Calculated properties

- Mg4Co (I4/m): AM05 density of states within about 0.4 eV of the Fermi level 0.572 states/eV per atom
- C14 YRu<sub>2</sub>: MS1 density of states within about 0.4 eV of the Fermi level 1.019 states/eV per atom
- Y<sub>2</sub>Rh<sub>3</sub>Cu (R-3m, rhombohedral), neutral vacancy on the Rh sublattice, 24 atoms/cell: r2SCAN density of states within about 0.4 eV of the Fermi level 0.685 states/eV per atom
- BaAu<sub>2</sub>GaSi (Cmme, orthorhombic), Ag substitutional on Au (4-fold site), 1 in every 12 substituted: HSE12s density of states within about 0.4 eV of the Fermi level 0.422 states/eV per atom
- Sc<sub>12</sub>In<sub>3</sub>Sn (P4/mmm, tetragonal), Pb substitutional on In (site 1 of 2), 1 in every 6 substituted: LDA (remark: doubtful: the average over energy may be far from the value at the Fermi level itself, and can even change the other way) density of states within about 0.4 eV of the Fermi level 1.525 states/eV per atom
- AuCu<sub>2</sub>Zn (P4/mmm, tetragonal), In substitutional on Zn, 1 in every 8 substituted: r2SCAN density of states within about 0.4 eV of the Fermi level 0.292 states/eV per atom
- MgWRh<sub>6</sub> (P4/mmm, tetragonal), neutral W antisite on the Rh site (site 1 of 2), 32 atoms/cell: r2SCAN density of states within about 0.4 eV of the Fermi level 0.757 states/eV per atom
- Ca2ScPd4Ge3 (P-4m2), Sb substituting for Ge (8-fold site), 16.7% Sb: r2SCAN density of states within about 0.4 eV of the Fermi level 0.514 states/eV per atom
- YPtAg<sub>2</sub> (I4/mmm, tetragonal): r2SCAN density of states within about 0.4 eV of the Fermi level 0.290 states/eV per atom
- YIn<sub>2</sub>SnSe<sub>4</sub> (P2/m, monoclinic), neutral Se antisite on the Sn site, 32 atoms/cell: WC (remark: doubtful: the cell's symmetry or starting geometry may have kept it from a lower structure) density of states within about 0.4 eV of the Fermi level 0.260 states/eV per atom
- EuLaI<sub>4</sub> (C2/c, monoclinic): r2SCAN (remark: doubtful) density of states within about 0.4 eV of the Fermi level 0.356 states/eV per atom
- SrMgPd5P2 (P4/mmm): PBEsol density of states within about 0.4 eV of the Fermi level 0.339 states/eV per atom
- 1T-tantalum disulfide, Sn substitutional on Ta, 1 in every 18 substituted: r²SCAN+D3(BJ) (remark: doubtful: the cells may differ in a second way, such as a distortion that only some of them made, so their differences needn't come from the stated change) density of states within about 0.4 eV of the Fermi level 0.420 states/eV per atom
- Ag<sub>2</sub>TcBr<sub>6</sub>, Mg substitutional on Ag in a sheet, 1 in every 8 substituted: MS-B86bl density of states within about 0.4 eV of the Fermi level 0.821 states/eV per atom
- L10 NiPt (P4/mmm): HSE06 density of states within about 0.4 eV of the Fermi level 0.339 states/eV per atom, spin polarisation near the Fermi level -37.28 %, largest spin moment on one atom 1.219 μB [observed: Ni0.5Pt0.5 (alloy, Fm-3m): ordered moment = 0.28 μB (for Ni, magnetic diffuse neutron scattering)]
- CaMg2Cu4 (I4/mmm), neutral Ca-on-Mg antisite, 28-atom cell: PBEsol density of states within about 0.4 eV of the Fermi level 0.388 states/eV per atom
- MnFe<sub>6</sub>CoB<sub>4</sub> (Cmm2, orthorhombic), neutral C in an interstitial position, 36 atoms/cell: HISS density of states within about 0.4 eV of the Fermi level 0.228 states/eV per atom, spin polarisation near the Fermi level -13.73 %, net spin moment of the cell 61.43 μB, largest spin moment on one atom 3.459 μB
- gold (Im-3m, cubic): r²SCAN+rVV10 density of states within about 0.4 eV of the Fermi level 0.263 states/eV per atom
- Ag<sub>4</sub>Al<sub>3</sub> (R3, rhombohedral): vdW-DF2 density of states within about 0.4 eV of the Fermi level 0.319 states/eV per atom
- Hf3Cu6Ga5 (C2/m), neutral Ga vacancy (5-fold site), 28-atom cell: optPBE-vdW density of states within about 0.4 eV of the Fermi level 0.464 states/eV per atom
- Mn<sub>2</sub>CuGe (P4/mmm, tetragonal): BLYP density of states within about 0.4 eV of the Fermi level 0.674 states/eV per atom, spin polarisation near the Fermi level -24.24 %, largest spin moment on one atom 2.628 μB
- Pd<sub>12</sub>CuSn<sub>3</sub> (P4/mmm, tetragonal), neutral vacancy on the Pd sublattice (site 3 of 5), 32 atoms/cell: PBEsol density of states within about 0.4 eV of the Fermi level 0.689 states/eV per atom
- HfZr<sub>2</sub>NbN<sub>4</sub> (P4/mmm, tetragonal): optB88-vdW density of states within about 0.4 eV of the Fermi level 0.332 states/eV per atom
- vanadium(III) fluoride (Pm-3m, cubic), neutral Cu in an interstitial position, 32 atoms/cell: r²SCAN+D3(BJ) density of states within about 0.4 eV of the Fermi level 0.582 states/eV per atom, spin polarisation near the Fermi level 98.92 %, net spin moment of the cell 17 μB, largest spin moment on one atom 1.738 μB
- Rh7Sn (Fm-3m): PBEsol density of states within about 0.4 eV of the Fermi level 1.094 states/eV per atom
- TiMo<sub>3</sub>C<sub>2</sub>N<sub>2</sub> (P-6m2, hexagonal): r2SCAN density of states within about 0.4 eV of the Fermi level 0.505 states/eV per atom
- Mo10Si5P (C2): r²SCAN+SOC density of states within about 0.4 eV of the Fermi level 0.677 states/eV per atom
- Hf<sub>2</sub>AlGe<sub>4</sub> (P-4m2, tetragonal): r2SCAN density of states within about 0.4 eV of the Fermi level 0.261 states/eV per atom
- LaPdSn (P31m, trigonal), neutral vacancy on the Pd sublattice (next to 3 La and 6 Sn), 27 atoms/cell: PBEsol density of states within about 0.4 eV of the Fermi level 0.479 states/eV per atom
- monoclinic europium phosphate, neutral vacancy on the O sublattice (site 4 of 4), 24 atoms/cell: HSE06 (remark: doubtful: the run may have ended in a false, metastable or unconverged electronic or spin state) density of states within about 0.4 eV of the Fermi level 0.231 states/eV per atom, largest spin moment on one atom 6.261 μB
- MgCuIn<sub>4</sub> (I4/mcm, tetragonal): HSE06 density of states within about 0.4 eV of the Fermi level 0.250 states/eV per atom
- NaMo<sub>6</sub>Se<sub>8</sub> (R-3, rhombohedral), neutral vacancy on the Se sublattice (next to 4 Mo), 30 atoms/cell: GFN1-xTB (tight binding) density of states within about 0.4 eV of the Fermi level 0.740 states/eV per atom